Computed values

When scandium aluminum gallium nitride (ScAl$_4$GaN$_6$) in Cm, no. 8 is calculated with DFT (PBEsol), the enthalpy of formation is -1.3 eV atom⁻¹.
When a neutral sodium vacancy defect (site 1 of 4) in Na$_4$SiO$_4$ in P$\bar{1}$, no. 2 (periodic cell with 36 atoms) is calculated with PBE+D3(BJ), the net magnetic moment of the simulation cell (spin only) is 1 μB and the largest single-site spin moment (m$_{max}$) is 0.147 μB.
When a neutral oxygen vacancy defect (next to 3 Mn and 1 Zn) in zinc manganese oxide (Zn$_2$Mn$_3$O$_8$) in P6$_3$mc, no. 186 (periodic cell with 26 atoms) is calculated with PBEsol+U, the net magnetic moment of the simulation cell (spin only) is 20 μB and the largest single-site spin moment (m$_{max}$) is 3.667 μB.
When As substituting for S (site 4 of 4) in Sn4S5TeSe2 in Cm (1 in 10) is calculated with DFT (PBEsol), the DOS near E$_F$ (about ±0.4 eV) is 0.211 states/eV per atom.
When rubidium palladium silver fluoride (Rb$_2$PdAgF$_6$) in I4/mmm, no. 139 is calculated with DFT (PBEsol), the a-axis lattice constant is 6.110 Å and the c-axis lattice parameter is 8.640 Å.
When GaInAsSb in R3m, no. 160 is calculated with DFT (PBE), the calculated band gap is 0.0 eV.
Experiment gives undoped InSe (layered bulk crystal, polytype not specified, R3m) a band gap of 1.35 eV (optical transmission). We ran HSE06@PBE on a neutral selenium vacancy defect (site 1 of 2) in gamma-InSe (periodic cell with 28 atoms) and found that its calculated widest band gap in the vicinity of the Fermi level is 1.142 eV and its calculated electronic gap between occupied and empty levels is 1.142 eV.
We ran r²SCAN+D3(BJ) on SnGeS$_2$Se$_2$ in Pm, no. 6 and found that its enthalpy of formation is -0.3 eV atom⁻¹.
When the (100) surface of palladium indium arsenide (Pd$_2$InAs) in Pmn2$_1$, no. 31 (slab thickness = 5.3 Å) is calculated with DFT-LDA, the DOS near E$_F$ (about ±0.2 eV) is 0.433 states/eV per atom.
We ran MACE-MPA-0 (machine-learned potential) on an ordered In$_{0.75}$Ga$_{0.25}$N(010) slab in Cm, no. 8 (slab thickness = 5.2 Å) and found that its surface energy is 1.3 J m-2.
Experiment gives ZnTe (cubic, F-43m) an electron affinity of 3.5 eV. We ran RPBE+D3(BJ) on the (110) surface of zinc telluride (ZnTe) in F$\bar{4}$3m, no. 216 (slab thickness = 10.9 Å) and found that its EA is 3.4 eV.
When ordered Cd$_{0.5}$Hg$_{0.5}$S in R3m, no. 160 is calculated with DFT (PBE), the average volume per atom is 26 Å3/atom.
When ordered Ga$_{0.4}$Al$_{0.6}$Sb in Imm2, no. 44 is calculated with r2SCAN meta-GGA, the a-axis lattice constant is 4.363 Å, the b lattice parameter is 21.80 Å and the c-axis lattice parameter is 6.158 Å.
We ran DFT (PBE) on the (010) surface of sinoite (Si$_2$N$_2$O) (slab thickness = 11.0 Å) (remark: doubtful: it includes the strain energy of another functional's geometry) and found that its surface energy is 2.0 J m-2.
We ran SevenNet-0 (machine-learned potential) on the (10$\bar{1}$0) surface of vanadium chromium selenide (VCrSe$_2$) in P$\bar{3}$m1, no. 164 (slab thickness = 6.3 Å) (remark: not the ground state) and found that its surface energy is 0.3 J m-2.
Measurements on WS2 (R3m) find an ionisation energy of 5.74 eV (film, 1 layer). When a sheet of WS2 in P63/mmc (1 layer) is calculated with rev-vdW-DF2, the ionisation energy is 5.9 eV.
When the (0001) surface of Sc-Hf compound ScHf$_3$ in P6$_3$/mmc, no. 194 (slab thickness = 10.1 Å) is calculated with rVV10, the DOS near E$_F$ (about ±0.2 eV) is 1.308 states/eV per atom.
When indium yttrium aluminum nitride (In$_2$Y$_3$Al$_3$N$_8$) in Pm, no. 6 is calculated with PET-OMat-S+D3(BJ) (machine-learned potential), the average volume per atom is 14 Å3/atom.
When tungsten molybdenum nitride (W$_2$MoN$_3$) in P$\bar{6}$m2, no. 187 (biaxially strained by +2% in the (0001) plane) is calculated with r2SCAN meta-GGA, the DOS near E$_F$ (about ±0.4 eV) is 0.534 states/eV per atom.
We ran DFT (PBE) on LiZrSiP in P4/nmm, no. 129 (remark: doubtful: it includes the strain energy of another functional's geometry) and found that its enthalpy of formation is -0.9 eV atom⁻¹.
We ran DFT (PBEsol) on the (010) surface of Nb-Pt compound NbPt$_2$ in Immm, no. 71 (slab thickness = 5.9 Å) and found that its surface energy is 3.1 J m-2.
Measurements on FeTe (P4/nmm) find a = 3.829, c = 6.288 Å (C38) and a density of 6.8 g/cm³ (tetragonal, 298 K). We ran rev-vdW-DF2 on tetragonal FeTe and found that its a-axis lattice constant is 3.616 Å, its c-axis lattice parameter is 6.474 Å, its crystallographic density D$_x$ is 7.198 g/cm^3, its ⟨d$_{NN}$⟩ is 2.566 Å and its average layer-to-layer distance is 6.473 Å.
We ran PET-OMAD-S (machine-learned potential) on ordered Ta$_{0.5}$Nb$_{0.5}$N in Imm2, no. 44 and found that its bulk modulus K is 308 GPa.
We ran SCAN on neutral lithium at an interstitial site in BaZnPF in P4/nmm, no. 129 (supercell size: 32 atoms, reference: pure elements) (remark: doubtful: it includes the strain energy of another functional's geometry) and found that its energy of formation is 0.1 eV.